Computed values

compound  space group  system  functional  result  measured
MnCr2S4  C2/m  -  HSE  calculated smallest valence-to-conduction band separation at the same k-point 1.90 eV  -
BaYAgSe3  Cmcm  -  r2SCAN+rVV10  calculated smallest valence-to-conduction band separation at the same k-point 1.93 eV  -
SrYBiSe4  P2/m  -  HSE  calculated smallest valence-to-conduction band separation at the same k-point 2.08 eV; calculated band gap including spin-orbit coupling 1.80 eV  -
rock salt RaO  -  spin polarization neglected  HSE  calculated smallest valence-to-conduction band separation at the same k-point 3.09 eV; density ρ 8.63 g/cm³  -
Tl4PbTe3  I4/mcm  -  HSE  calculated smallest valence-to-conduction band separation at the same k-point 0.37 eV; calculated band gap including spin-orbit coupling 0.08 eV  band gap 0.19 eV (tetragonal, single crystal, ellipsometry / UV-vis diffuse reflectance)
CsGeTaS5  P-1  -  HSE  calculated smallest valence-to-conduction band separation at the same k-point 1.84 eV; calculated band gap including spin-orbit coupling 1.83 eV  CsGeTaS5 (triclinic): band gap 1.99 eV
CaO  -  -  r2SCAN0  calculated smallest valence-to-conduction band separation at the same k-point 6.86 eV; density ρ 3.41 g/cm³; energy above the lowest-energy combination of other phases -983 meV atom⁻¹  smallest direct gap 6.88 eV (NaCl type, single crystal, 2 K, direct gap at X point), density 3.32 g/cm³ (293 K, approximate)
AgMg2GaTe4  Pmn21  -  HSE  calculated smallest valence-to-conduction band separation at the same k-point 2.18 eV; calculated band gap including spin-orbit coupling 1.94 eV  -
Ca2Ge7O16  P-4b2  -  HSE  calculated smallest valence-to-conduction band separation at the same k-point 5.11 eV; density ρ 4.65 g/cm³; energy above the lowest-energy combination of other phases -15 meV atom⁻¹  optical gap 5.5 eV (powder, diffuse reflectance)
BaAg2O2  I4_1/amd  -  HSE  calculated smallest valence-to-conduction band separation at the same k-point 3.07 eV; calculated band gap including spin-orbit coupling 2.97 eV  -
Cu3VTe2Se2  Cmm2  -  HSE  calculated smallest valence-to-conduction band separation at the same k-point 1.54 eV; calculated band gap including spin-orbit coupling 1.14 eV  -
BiCuW2O8  P-1  -  HSE  calculated smallest valence-to-conduction band separation at the same k-point 2.60 eV; calculated band gap including spin-orbit coupling 1.92 eV; density ρ 7.88 g/cm³; energy above the lowest-energy combination of other phases 17 meV atom⁻¹  smallest direct gap 1.95 eV (triclinic, powder, UV-vis absorption)
K5CuO2S  P4/mmm  -  HSE  calculated smallest valence-to-conduction band separation at the same k-point 2.79 eV  -
ordered CdSn0.5Si0.5P2  I-4  -  HSE  calculated smallest valence-to-conduction band separation at the same k-point 1.98 eV; calculated band gap including spin-orbit coupling 1.97 eV; density ρ 4.41 g/cm³; energy above the lowest-energy combination of other phases 4 meV atom⁻¹  -
BiSbO4  Pnna  -  HSE  calculated smallest valence-to-conduction band separation at the same k-point 4.28 eV; density ρ 8.14 g/cm³; energy above the lowest-energy combination of other phases -68 meV atom⁻¹  -
Cu2MgSiSe4  Pmn2_1  -  HSE  calculated smallest valence-to-conduction band separation at the same k-point 2.11 eV  -
Ag4Hg3Sn2Se9  P1  -  HSE  calculated smallest valence-to-conduction band separation at the same k-point 0.62 eV; calculated band gap including spin-orbit coupling 0.54 eV  -
Cd2ZnTe3  Cc  -  HSE  calculated smallest valence-to-conduction band separation at the same k-point 1.66 eV; density ρ 5.63 g/cm³; energy above the lowest-energy combination of other phases 6 meV atom⁻¹  -
SrLaAgS3  Pnma  -  HSE  calculated smallest valence-to-conduction band separation at the same k-point 3.10 eV; calculated band gap including spin-orbit coupling 3.09 eV  -
Li2CdSnTe4  I-4  -  HSE  calculated smallest valence-to-conduction band separation at the same k-point 1.96 eV; calculated band gap including spin-orbit coupling 1.56 eV  -
FeTiSn(PO4)3  R3c  -  r2SCAN+U  calculated smallest valence-to-conduction band separation at the same k-point 2.78 eV  -
FeO  C2/c  -  HSE  calculated smallest valence-to-conduction band separation at the same k-point 2.29 eV; density ρ 5.85 g/cm³; energy above the lowest-energy combination of other phases -11 meV atom⁻¹  FeO (Fm-3m): density 5870 kg/m³
BaGa2As2  P21/c  -  HSE  calculated smallest valence-to-conduction band separation at the same k-point 1.85 eV  -
CaCdSn2As4  I-4  -  HSE  calculated smallest valence-to-conduction band separation at the same k-point 0.83 eV; calculated band gap including spin-orbit coupling 0.78 eV  -
BaO3  Aea2  -  HSE  calculated smallest valence-to-conduction band separation at the same k-point 4.60 eV  -
Rb2GeTe3O12  R-3m  -  HSE  calculated smallest valence-to-conduction band separation at the same k-point 2.84 eV  -
BaZn(SeO3)2  P2_1/c  -  HSE  calculated smallest valence-to-conduction band separation at the same k-point 5.20 eV; calculated band gap including spin-orbit coupling 5.12 eV  BaZn(SeO3)2 (monoclinic): optical gap 3.8 eV
SrBi2O6  P-31m  -  HSEsol  calculated smallest valence-to-conduction band separation at the same k-point 3.14 eV; density ρ 7.16 g/cm³; energy above the lowest-energy combination of other phases 26 meV atom⁻¹  -
Aurivillius-phase BaBi2Ta2O9  I4/mmm  -  HSE  calculated smallest valence-to-conduction band separation at the same k-point 3.89 eV; calculated band gap including spin-orbit coupling 3.06 eV  -
BeCdSn2P4  I-4  -  HSE  calculated smallest valence-to-conduction band separation at the same k-point 1.59 eV; calculated band gap including spin-orbit coupling 1.55 eV  -
TlAsO2  Cc  -  HSE  calculated smallest valence-to-conduction band separation at the same k-point 3.51 eV  -
BaSeF  C2/m  -  HSE  calculated smallest valence-to-conduction band separation at the same k-point 2.98 eV; calculated band gap including spin-orbit coupling 2.91 eV  -